Q: What does revTPSS give for Pt4Ni4Ge3Si5 [Pm] (remark: doubtful: it includes the strain energy of another functional's geometry)?
A: The ΔHf is -0.57 eV/atom.

Task: estimate the DFT (LDA) result for Zr3Nb2O10 [C2/m] (remark: doubtful: it includes the strain energy of another functional's geometry).
Answer: ΔHf -3.48 eV/atom

Q: What does DFT-PBEsol give for TaWTe4 [P-6m2] (remark: doubtful: it includes the strain energy of another functional's geometry)?
A: The ΔHf is -0.11 eV/atom.

Q: What does DFT-PBE give for LaLuAl2O6 [R32]?
A: The ΔHf is -3.21 eV/atom.

Q: What does PET-OMAD-S (machine-learned potential) give for CsAsI4 [Cmmm]?
A: The ΔHf is -0.70 eV/atom.

Task: estimate the PBE+D3(BJ) result for GeSi3C3Sn [Pm] (remark: doubtful: it includes the strain energy of another functional's geometry).
Answer: ΔHf 0.23 eV/atom

Task: estimate the PBE+U result for CuMnCrF6 [P-31c].
Answer: ΔHf -2.56 eV/atom

Q: What does PET-OMat-S (machine-learned potential) give for Mn2Co2N [P4/mmm]?
A: The ΔHf is -0.11 eV/atom.

Task: estimate the DFT-PBE result for Ni6GeSi5 [Pmm2] (remark: doubtful: it includes the strain energy of another functional's geometry).
Answer: ΔHf -0.38 eV/atom

Task: estimate the DFT-PBEsol result for PbWS4 [I41/a].
Answer: ΔHf -0.39 eV/atom

Task: estimate the DFT-PBE result for zinc blende ZnS.
Answer: ΔHf -0.80 eV/atom
In experiments on it, the formation enthalpy is -205.98 kJ/mol (298 K, more stable of two crystalline forms).

Task: estimate the LAK result for Sr6CN2Se [P4/mmm] (remark: doubtful: it includes the strain energy of another functional's geometry).
Answer: ΔHf -0.42 eV/atom

Q: What does PBE+D3 give for Mg2CdZnO4 [Imm2] (remark: doubtful: it includes the strain energy of another functional's geometry)?
A: The ΔHf is -1.82 eV/atom.

Task: estimate the PBE+U result for Cu2NiF6 [P42/mnm].
Answer: ΔHf -1.98 eV/atom

Q: What does revPBE give for Cu3Au-type Pd3Sn?
A: The ΔHf is -0.48 eV/atom.

Task: estimate the AM05 result for NbO2 [C2/m] (remark: doubtful: it includes the strain energy of another functional's geometry).
Answer: ΔHf -2.48 eV/atom
In the lab, NbO2 (I41/a) shows a formation enthalpy of -796.2 kJ/mol, or -2.751 eV/atom (298 K).

Task: estimate the DFT-PBE result for CdHgBe2Te4 [P3m1].
Answer: ΔHf -0.25 eV/atom

Q: What does DFT-PBEsol give for Cu2PbGeSe4 [I-4]?
A: The ΔHf is -0.18 eV/atom.

Task: estimate the revPBE result for TiTaCSi [R3m] (remark: doubtful: it includes the strain energy of another functional's geometry).
Answer: ΔHf -0.59 eV/atom

Q: What does PET-OMat-S (machine-learned potential) give for MgCdSe2 [P3m1] (P3m1 site ordering, fraction of unlike pairs = 12%)?
A: The ΔHf is -0.94 eV/atom.

Task: estimate the DFT-PBE result for NbCrSn [Ima2].
Answer: ΔHf 0.17 eV/atom

Q: What does DFT-PBE give for ZrTiN2 [P-6m2] (initial space group P-6m2)?
A: The ΔHf is -1.60 eV/atom.

Q: What does PET-MAD-S 1.6 (machine-learned potential) give for Ta2NbCN2 [Pm]?
A: The ΔHf is -0.99 eV/atom.

Task: estimate the DFT-r2SCAN result for K2AuF4 [C2/m] (initial space group C2/m).
Answer: ΔHf -2.08 eV/atom

Q: What does DFT-PBEsol give for LiAgGa2 [Fm-3m]?
A: The ΔHf is -0.19 eV/atom.

Q: What does DFT-PBE give for CrCo3C3 [P63/mmc]?
A: The ΔHf is 0.24 eV/atom.

Task: estimate the DFT-r2SCAN result for wurtzite GaN [P63mc].
Answer: ΔHf -0.61 eV/atom
As measured, it has a formation enthalpy of -130 kJ/mol, or -0.67 eV per atom (a quantity whose measured values have been debated).

Q: What does DFT (LDA) give for ScIn2Sb2As [P-6m2]?
A: The ΔHf is -0.20 eV/atom.

Task: estimate the PET-OMAD-S (machine-learned potential) result for Ge2SbInS5 [P3m1] (remark: doubtful: it includes the strain energy of another functional's geometry).
Answer: ΔHf -0.33 eV/atom

Q: What does DFT-r2SCAN give for half-Heusler DyNiSb?
A: The ΔHf is -0.80 eV/atom.

Task: estimate the revPBE result for hR6-CaSi2.
Answer: ΔHf -0.36 eV/atom
In experiments on it, the formation enthalpy is -113 kJ/mol (give or take 0.017, at 298 K, from vapour pressures by Knudsen effusion).

Q: What does DFT-PBE give for Ca2OI2 [Cmmm]?
A: The ΔHf is -1.93 eV/atom.